Nb2AsP (space group Imm2), +1.5% uniaxial strain along [010] by optB88-vdW => density of states within about 0.2 eV of the Fermi energy 0.201 states/eV per atom, strain energy per atom 2.105 meV atom⁻¹, longitudinal stress in uniaxial tension (+) or compression (−) 2.807 GPa
TiZrCN (space group P4/mmm, no. 123), +3% [100] uniaxial strain, lateral dimensions fixed by revTPSS => density of states within about 0.2 eV of the Fermi energy 0.332 states/eV per atom, ⟨vF⟩ 6.149 10⁵ m/s, strain energy per atom 12.81 meV atom⁻¹, longitudinal stress in uniaxial tension (+) or compression (−) 12.69 GPa
perovskite RbMnF3 (space group Pm-3m) by DFT (PBEsol) => mean atomic volume 15 Å^3/atom
Mn2Ta2O7 (space group Fd-3m), spins ferromagnetic by DFT (PBEsol) => formation energy per atom -2.4 eV per atom
ordered GaSe₀.₅S₀.₅, 2D slab, ε_biax = +0.5% in plane by DFT-LDA => mean nearest-neighbor separation 2.373 Å, vertical distance between the top and bottom atoms 4.627 Å, minimum first-shell coordination distance d_min of Ga 2.337 Å, distance from Ga to its farthest first-shell neighbor 2.414 Å
SiGe (space group Imm2), -0.5% biaxial strain in the (010) plane by DFT (PBEsol) => mean atomic volume 21 Å^3/atom
MnRuPtPd (space group Pmmm, no. 47) by MACE-MPA-0 (machine-learned potential) (remark: not the ground state) => formation energy per atom -0.1 eV per atom
ordered Al₁.₅Ga₀.₅O₃ (space group Cm, no. 8), biaxially strained by -3% in the (010) plane by DFT-LDA => average electron effective mass 0.37 m0
2H-WSe₂ (space group P6₃/mmc, no. 194), -3% equibiaxial strain in (0001), other strain components zero by PET-OMAD-S+D3(BJ) (machine-learned potential) => strain energy per atom 29.92 meV atom⁻¹, average in-plane stress (σxx + σyy)/2 (tensile > 0) -9.038 GPa
FeCo2Ni4Au (space group Pmm2) by r2SCAN meta-GGA => computed E_gap 0.0 eV
Ca₄BiAs (space group I4mm, no. 107), at 1.5 GPa by PET-OMAD-S (machine-learned potential) => mean atomic volume 28 Å^3/atom
Fe₃PtCo₄ (space group P4/mmm, no. 123) by DFT (PBEsol) => density of states within about 0.2 eV of the Fermi energy 0.751 states/eV per atom, spin polarization P close to the Fermi level -56.00 %, maximum atom-resolved spin moment 2.737 Bohr magnetons
h-WO₃ (space group P6/mmm, no. 191), at 8 GPa by r2SCAN meta-GGA => relative enthalpy ΔH vs. the P4/ncc polymorph 117.5 meV atom⁻¹
HfC (space group P6₃mc, no. 186) by DFT (PBEsol) => ρ 10.25 g cm⁻³, mean nearest-neighbor separation 2.149 Å, unit cell dimension a 3.593 Å, length of lattice vector c 16.57 Å, mean Hf-site bond distance (CN = 4) 2.160 Å; vs observed: HfC (fcc, Fm-3m): density 12.76 g/cm³
rock salt GeS (space group Fm-3m, no. 225) by r2SCAN meta-GGA => mean atomic volume 20 Å^3/atom; vs observed: GeS (Pnma): volume 20.54 Å³/atom (diffraction)
In3GaPSb3 (space group Pmm2) by PET-MAD-S 1.6 (machine-learned potential) => Debye characteristic temperature from elastic data 222.3 K
cubic perovskite CaHfO₃ (space group Pm-3m, no. 221) by DFT (PBEsol) => mean atomic volume 13 Å^3/atom
FeCo₃ (space group Pm-3m, no. 221) by revPBE => mean atomic volume 11 Å^3/atom
Cd₃MnTe₄ (space group Pmm2, no. 25), biaxially strained by +4.5% in the (001) plane by DFT (PBEsol) => total magnetic moment per atom 0.0 μB per atom
In₃AsSb₂ (space group P3m1, no. 156) by SevenNet-0 (machine-learned potential) => mean atomic volume 34 Å^3/atom
Ga₂AlSbAs₂ (space group Pm, no. 6) by MACE-MPA-0 (machine-learned potential) (remark: without LO-TO splitting) => top zone-centre optical mode 332 cm^-1
TaMo2 (space group I4/mmm) by EAM (force field) (remark: without LO-TO splitting) => top zone-centre optical mode 226 cm^-1
ordered Mg₀.₅Hg₀.₂₅Zn₀.₂₅O (space group P4mm, no. 99) by AM05 (remark: doubtful) => density of states within about 0.2 eV of the Fermi energy 0.039 states/eV per atom
FePSe₃ (space group R-3, no. 148), at 1.5 GPa by r2SCAN+rVV10 (remark: doubtful) => density of states within about 0.2 eV of the Fermi energy 0.340 states/eV per atom